First-principles data

According to RS-DDH, CsFeF6 (R-3) has a theoretical VBM–CBM gap of 5.3 eV.
At the HSE06 level, SrMoS3 (Pm-3m) (under 1.5 GPa) shows a theoretical VBM–CBM gap of 0.0 eV.
According to HSE06, MgPb3S3Se (R3m) (+4.5% biaxial strain in the (0001) plane) has a theoretical VBM–CBM gap of 1.1 eV.
Measurements on unstrained ScNbO4 (monoclinic wolframite-type, P2/c) find a band gap of 4.8 eV (powder, UV-vis diffuse reflectance). According to HLE16, scandium niobate (Cmmm) (+0.8% [100] uniaxial strain) has a theoretical VBM–CBM gap of 2.1 eV.
When unstrained Ag3CuS2 (jalpaite, I41/amd) is measured, the band gap is 1.05 eV (298 K, direct). According to DD-r2SCANH, Ag3CuS2 (I41/a) (-1.6% biaxial strain in the (001) plane) has a theoretical VBM–CBM gap of 1.8 eV.
According to HSE06, BeMg3S2Se2 (R3m) (ε_biax = -1.5% in the (10-10) plane) has a theoretical VBM–CBM gap of 3.5 eV.
In the lab, unstrained ZnO (hexagonal) shows a band gap of 3.2 eV (300 K, direct). According to HSE06, rock-salt ZnO (Fm-3m) (-1.5% uniaxial strain along [001]) has a theoretical VBM–CBM gap of 2.7 eV.
At the HSE06+D3(BJ) level, C6H6BrN (P2_1/m) (under 6 GPa) shows a theoretical VBM–CBM gap of 4.5 eV.
At the HISS level, Hg8Cd2SeS5Te4 (Cm) (on the lattice of Pb8Cd2SeS5Te4) shows a theoretical VBM–CBM gap of 0.0 eV.
According to vdW-DF, PbCd4S5 (I4/mmm) has a theoretical VBM–CBM gap of 0.0 eV.
According to HSE06, In2Ga5P7 (R3m) has a theoretical VBM–CBM gap of 1.8 eV.
According to HSE12, Sc2AsTe (P6_3/mmc) has a theoretical VBM–CBM gap of 0.0 eV.
According to HSE06, SrAu2Sn2 (P4/nmm) (constrained to the SrAu2Zn2 lattice) has a theoretical VBM–CBM gap of 0.0 eV.
According to RS-DDH, Mg2ZrGeO6 (R3) has a theoretical VBM–CBM gap of 6.6 eV.
At the HSE06 level, CrZn3 (I4/mmm) shows a theoretical VBM–CBM gap of 0.0 eV.
According to HISS, HfMnAu6 (C2/m) (+3.6% [010] uniaxial strain) has a theoretical VBM–CBM gap of 0.0 eV.
At the r²SCAN level, PtSn3S6Se2 (C2) shows a theoretical VBM–CBM gap of 1.1 eV.
According to HSE06, Ti2Se3Te (P3m1) (constrained to the Mo2Se3Te lattice) has a theoretical VBM–CBM gap of 0.0 eV.
In experiments on unstrained In0.5Ga0.5P (alloy), the band gap is 1.99 eV (13 K, direct). At the GLLB-SC level, InGaP2 (P3m1) (ε_biax = -3% in the (0001) plane) shows a theoretical VBM–CBM gap of 1.5 eV.
According to PBEsol, Ca2AuC (Cmcm) has a theoretical VBM–CBM gap of 0.0 eV.
At the BEEF-vdW level, Cu2HfSSe2 (C2/m) (+2.4% uniaxial strain along [010], other dimensions held) shows a theoretical VBM–CBM gap of 0.9 eV.
At the r²SCAN level, Rh4Sb4SeS3 (R3) shows a theoretical VBM–CBM gap of 1.0 eV.
At the HSE06 level, ZnHf4In5 (P4/mmm) shows a theoretical VBM–CBM gap of 0.0 eV.
At the HSE06 level, MgCu2Cl6 (C2/m) shows a theoretical VBM–CBM gap of 2.1 eV.
According to WC, MgAl2PbO6 (P-3m1) has a theoretical VBM–CBM gap of 0.0 eV.
At the HSE06+D3(BJ) level, Mo3SSe5 (Cm) (ε_biax = -0.75% in the (001) plane) shows a theoretical VBM–CBM gap of 1.3 eV.
In experiments on NiMoO4 (P2/c), the band gap is 1.7 eV (polycrystal, 295 K, optical reflectance edge). At the PBEsol+DMFT level, wolframite-type nickel molybdate shows a theoretical VBM–CBM gap of 2.4 eV.
According to r²SCAN, Ag2Li2TiS4 (I-42m) (+1% uniaxial strain along [001]) has a theoretical VBM–CBM gap of 2.1 eV.
At the HSE06 level, LaCoAlGa (Cmc2_1) shows a theoretical VBM–CBM gap of 0.0 eV.
According to HSE06, Zr4HfSiN2 (P-6m2) (+2.4% biaxial strain in the (0001) plane) has a theoretical VBM–CBM gap of 0.0 eV.
At the vdW-DF level, C6H16O14 (P-1) shows a theoretical VBM–CBM gap of 5.4 eV.
In experiments on unstrained Li3GaN2 (Ia-3), the optical gap is 4.15 eV (optical absorbance). At the DD-RSH-CAM+SOC level, lithium gallium nitride (Ia-3) (ε_biax = -2% in the (110) plane) shows a theoretical VBM–CBM gap of 4.5 eV.